1. ilmenite-type sodium niobium oxide: HSE06 calculated direct band gap 5.66 eV; vs experiment: NaNbO3 (Pbcm): smallest direct gap 4.45 eV (295 K, spectroscopic ellipsometry)
2. BiCa4O6 (R3, rhombohedral): HSE06 calculated direct band gap 2.01 eV, calculated band gap including spin-orbit coupling 1.70 eV
3. Gd2O5Zr (Cmcm, orthorhombic): HSE06 calculated direct band gap 5.59 eV
4. AlO6PaPb2 (R3, rhombohedral): HSE06 calculated direct band gap 3.36 eV